First-principles data

tetragonal Pb₄MgTeSe₄ [I4/m], on the lattice of Pb4CdTeSe4 | HSE06 | calculated bandgap energy: 1.37 eV
tetragonal ZrVRu₂ [P4/mmm] | HISS | net spin moment: 0.30 μ_B/atom
monoclinic MnSbO₂I [P2₁/m], on the lattice of CdSbO2I | PBEsol+SOC | largest local spin magnetic moment μ_spin: 4.437 μB | magnitude of the largest atomic orbital magnetic moment: 0.003 μB
RbBiO2 [C2/c] | r2SCAN | average distance from Bi to its 4 nearest neighbors: 2.207 Å
tetragonal Cu₂NiPt [P4/mmm], on the lattice of Cu2NiCo | r2SCAN (remark: doubtful: the average over energy may be far from the value at the Fermi level itself, and can even change the other way) | average DOS within approximately ±0.2 eV of the Fermi level: 0.888 states/eV per atom
rhombohedral Ca₂CuPt₃ [R3̄m] | LDA | average DOS within approximately ±0.4 eV of the Fermi level: 0.486 states/eV per atom
rhombohedral Zr₃N₄ (zirconium(IV) nitride) [R3̄m], -1.6% biaxial strain in the (0001) plane | HSE06 | calculated Eg (direct): 2.179 eV [lab value: unstrained Zr3N4 (cubic (c-Zr3N4), I-43d): band gap 1.6 eV]
La2SnN [R-3m] | BEEF-vdW | E_f: -0.97 eV/atom
orthorhombic Sr₂Ta₂O₇ (strontium pyrotantalate) [Cmcm], at 10 GPa | r2SCAN | average volume per atom: 13.0 A^3/atom [lab value: Sr2Ta2O7 (Cmc21) at ambient pressure: volume 13.84 Å³/atom (diffraction)]
LiK2BiCl6 [R3] | r2SCAN (remark: doubtful) | electron band mass: 1.47 m0
cubic RhCuAl₆ [Fm3̄m] | HSE06 (remark: without LO-TO splitting) | highest phonon wavenumber at q = 0 (without LO–TO splitting): 395 cm-1
monoclinic GaIn₃As₄ [P2/m], at 1.5 GPa | PET-OMAD-S (machine-learned potential) | min. optical phonon freq. at Γ (imag. as negative): 10.99 cm-1
triclinic Sr₄ZrPb₃O₁₂ [P1̄], -1.6% biaxial strain in the (010) plane | r2SCAN (remark: without LO-TO splitting) | highest phonon wavenumber at q = 0 (without LO–TO splitting): 704 cm-1
monoclinic Cd₃HgZn₂Te₃Se₃ [Cm] | PET-OMat-S (machine-learned potential) | E_f: -0.48 eV/atom
rhombohedral CaZnPH [R3̄m] | PBEsol | min. optical phonon freq. at Γ (imag. as negative): 94.27 cm-1
trigonal CaInVF₆ [P312] | HSEsol | bulk elastic modulus: 33 GPa
Ba2FeTaO6 [Fm-3m] | BLYP (remark: not the ground state) | largest local spin magnetic moment μ_spin: 4.020 μB
monoclinic Lu₂Si₂O₇ (lutetium pyrosilicate) [P2₁/c] | r2SCAN | electron band mass: 0.47 m0
CdSn2Se2Te [P3m1], +3% biaxial strain in the (0001) plane, other dimensions held | PET-MAD-S 1.6 (machine-learned potential) | min. optical phonon freq. at Γ (imag. as negative): 25.42 cm-1
hcp cadmium, -0.75% uniaxial strain along [11-20] | HSE06 | calculated bandgap energy: 0.00 eV [lab value: unstrained Cd (P63/mmc): band gap 0 eV (a metal, no gap)]
tetragonal YNbO₄ (yttrium niobate) [I4₁/amd] | r2SCAN | electron band mass: 1.03 m0
tetragonal HfTi₃Zn₄ [I4/mmm] | vdW-DF-cx | min. optical phonon freq. at Γ (imag. as negative): 78.53 cm-1
TiNiCuAl [P-6m2] | HISS | average DOS within approximately ±0.2 eV of the Fermi level: 0.480 states/eV per atom
orthorhombic HfNb₂Rh₆Zn₃ [Immm] | r2SCAN | average volume per atom: 14.8 A^3/atom